At the HSE06 level, antiferroelectric NaCN(010) surface (Pmmn, orthorhombic) (outermost layer NaCN, subsurface NaCN, from the bulk band edges) shows an electron affinity of 0.89 eV.
According to r2SCAN with HSE06 band edges, Cu substituting for Be (CuBe) in Be1 Li1 P1 (P4/nmm, tetragonal) has a unpaired electrons (charge 0) of 1 and a unpaired electrons (charge -1) of 0.00.
According to HSE06, Mn2 O5 Sr2(010) surface (Pbam, orthorhombic) (outermost layer O, subsurface Sr, from the bulk band edges) has an ionization potential of 5.91 eV.
According to r2SCAN with HSE06 band edges, Fe substituting for Mg (FeMg) in Hg1 Mg1 S4 Zn2 (I-42m, tetragonal) has a transition level above valence band (+1/0) of 1.23 eV and a transition level below conduction band (+1/0) of 1.45 eV.
At the HSE06 level, a Se interstitial (Se_i) in Ba1 Sb2 Se4 (P21/c, monoclinic) (remark: further charges may be stable) shows a transition level above valence band (0/-2) of 1.14 eV and a transition level below conduction band (0/-2) of 0.50 eV.
According to r2SCAN with HSE06 band edges, Li at an interstitial site (Li_i) in orthorhombic Ca2Sn has a transition level above valence band (+1/0) of 0.39 eV and a transition level below conduction band (+1/0) of 0.01 eV.
At the r2SCAN with HSE06 band edges level, Cl substituting for O (ClO) in ordered Ga1.5Al0.5O3 (R-3, rhombohedral) (site 18f at 0.01 0.7 0.12) shows a transition level above valence band (+1/0) of 5.25 eV and a transition level below conduction band (+1/0) of 0.02 eV.
According to r2SCAN with HSE06 band edges, N substituting for O (NO) in O12 Y4 Zr3 (P-1, triclinic) (site 2i at 0.17 0.43 0.57) has a transition level above valence band (+3/+2) of 1.42 eV and a transition level below conduction band (+3/+2) of 4.41 eV.
According to r²SCAN, the (112) surface of CuInSiS4 (I-4) (ending in 2 S over S and, on the other side, ending in S over CuInSi) has a mean surface energy of 0.53 J/m², a filled surface states above valence top of 0.31 eV, an empty surface states below conduction bottom of 0.24 eV and a mean tensile surface stress averaged over directions of 0.1 N/m.
At the r2SCAN+rVV10 with HSE06 band edges level, a Cd-on-S antisite (CdS) in ordered Mg0.2Cd0.8S (I-4, tetragonal) (site 2c at 0 0.5 0.25, in the growth that favours it most) shows a formation energy with Fermi level at valence band top (charge +2) of -0.99 eV.
According to r²SCAN, Cu1 Eu2 O14 S2 Te2 (P-1, triclinic) has a volume of 13.8 Å³ per atom. As measured, Cu1 Eu2 O14 S2 Te2 (P-1) has a volume of 13.73 Å³/atom (298 K, diffraction).
According to r2SCAN with HSE06 band edges, Li at an interstitial site (Li_i) in ceria (CeO2) (Fm-3m, cubic) (in the growth that favours it most) (remark: further charges may be stable) has a formation energy with Fermi level at valence band top (charge +1) of -1.81 eV.
According to r²SCAN, Ag2 C1 O3(11-1) surface (P21/m, monoclinic) (outermost layer Ag, subsurface 2 O) has a tensile surface stress averaged over directions of 0.4 N/m.
According to r²SCAN, a dilute solid solution of strontium in Ce1 Zn3 (Pnma, orthorhombic) (remark: it replaces Ce) has a heat of solution at saturation of 0.30 eV and a change of volume of 6.1 Å³ per solute atom.
At the r²SCAN level, Ba3 Ge1 O5(100) surface (P4/ncc, tetragonal) (outermost layer Ba, subsurface O) shows an outer atoms move out from slab middle (Ba) of -0.37 Å.
According to HSE06, a complex of Zr substituting for Si and F substituting for O (ZrSi–FO) in quartz (SiO2) (P3221, trigonal) has a transition level above valence band (+1/-1) of 5.25 eV and a transition level below conduction band (+1/-1) of 2.53 eV.